Simulation summary

Q: What does an optimally tuned hybrid (PBE-based) give for CsTaF6 in R-3?
A: The tuned amount of Fock exchange in the short range is 42.5 % and the WF spread Ω for the orbital used to tune the hybrid is 0.62 Å².

Task: estimate the r2SCAN result for Ba2Sr2Os2O9 (barium strontium osmium oxide) in P321, No. 150.
Answer: E_form -2.32 eV/atom

Q: What does PBE give for ScFeH7 (scandium iron hydride) in R3m, No. 160?
A: The cell volume per atom is 7.1 Å³/atom.

Q: What does r²SCAN+rVV10 give for Tl4HgTe3 in Iba2?
A: The shear modulus G is 10.7 GPa and the Young's modulus is 28.2 GPa.

Q: What does r²SCAN+U give for RbKCoO3 (rubidium potassium cobalt oxide) in Ama2, No. 40?
A: The computed Eg^dir is 1.86 eV.

Task: estimate the r2SCAN result for CaCu2Ga2 in I4/mmm.
Answer: computed VBM–CBM gap 0.00 eV

Q: What does r2SCAN give for Bi2S11 (bismuth sulfide) in Pmn21, No. 31?
A: The E_form is -0.11 eV/atom.

Task: estimate the PBEsol result for the Th-Pd-Sn compound Th2Pd2Sn in Cmmm, No. 65.
Answer: E_form -0.82 eV/atom

Q: What does r²SCAN+rVV10 give for CaSiO2(OH)2 in Fdd2, No. 43?
A: The computed VBM–CBM gap is 6.05 eV.

Q: What does r2SCAN give for ThIrI (thorium iridium iodide) in P4/nmm, No. 129?
A: The magnetic moment per atom is 0.00 μ_B/atom.

Task: estimate the r2SCAN result for the Ta-Co-Ni compound TaCoNi in Imma, No. 74.
Answer: magnetic moment per atom 0.00 μ_B/atom

Q: What does r2SCAN give for La3GdO6 (lanthanum gadolinium oxide) in P3m1, No. 156?
A: The cell volume per atom is 15.9 Å³/atom.

Task: estimate the r²SCAN+D4 result for P4N4Cl8 in P-4, No. 81.
Answer: cell volume per atom 25.8 Å³/atom
In experiments on P4N4Cl8 (Pnma), the volume is 22.48 Å³/atom (120 K, diffraction).

Task: estimate the PBEsol result for W2Mo2N3 (tungsten molybdenum nitride) in R3m, No. 160 (remark: metallic, and in good metals electrons carry most of the heat).
Answer: Debye-averaged speed of sound 4.27 km/s, maximum speed of sound in any direction 7.49 km/s, minimum sound velocity over all directions 3.46 km/s, Zac (polycrystalline) 92.0 MRayl and amorphous limit of the lattice thermal conductivity at 300 K from the Cahill model 1.33 W m-1 K-1

Task: estimate the r²SCAN+rVV10 result for CsBe2H3Cl2 in P321.
Answer: cell volume per atom 19.6 Å³/atom

Task: estimate the PBE0 result for beryllium aluminium oxide in P-3m1, No. 164.
Answer: computed Eg^dir 9.17 eV and volumetric mass density 3.69 g/cm3
Experiment gives BeAl2O4 (Pnma) a band gap of 9.0 eV (single crystal, 300 K, estimate from VUV reflection and luminescence excitation spectra) and a density of 3.7 g/cm³.

Task: estimate the HSE06 result for Ca2La2Cu4O9 in C2/m.
Answer: computed VBM–CBM gap 2.28 eV

Q: What does HSE06 give for Ba2ZnTeO6 in Fm-3m, No. 225?
A: The computed Eg^dir is 2.62 eV.

Q: What does r2SCAN give for NiAuBi2 in P-3m1?
A: The magnetic moment per atom is 0.00 μ_B/atom.

Task: estimate the r²SCAN+U result for NaWF6 (sodium tungsten fluoride) in Immm, No. 71.
Answer: cell volume per atom 18.1 Å³/atom

Task: estimate the HSE06 result for Na6MgSi8 (sodium magnesium silicide) in Pa-3, No. 205.
Answer: computed VBM–CBM gap 2.29 eV

Q: What does r²SCAN+U give for Fe3O5 (iron oxide) in C2/c, No. 15?
A: The maximum on-site magnetic moment is 3.88 μ_B, the μ0M is 0.57 T, the magnitude of the spin polarisation of the Fermi-level density of states is 100 % and the energy advantage of parallel spin alignment over the best alternative arrangement is -143 meV per magnetic atom.

Q: What does PBE give for nickel tantalate in Immm, No. 71 (spin-paired calculation)?
A: The volumetric mass density is 8.04 g/cm3, the cohesive energy Ec is 6.71 eV/atom and the total DOS at the Fermi energy is 0.18 per eV per atom.

Q: What does r2SCAN give for the La-Au-Sn compound La3Au4Sn4 in Immm, No. 71?
A: The magnetic moment per atom is 0.00 μ_B/atom.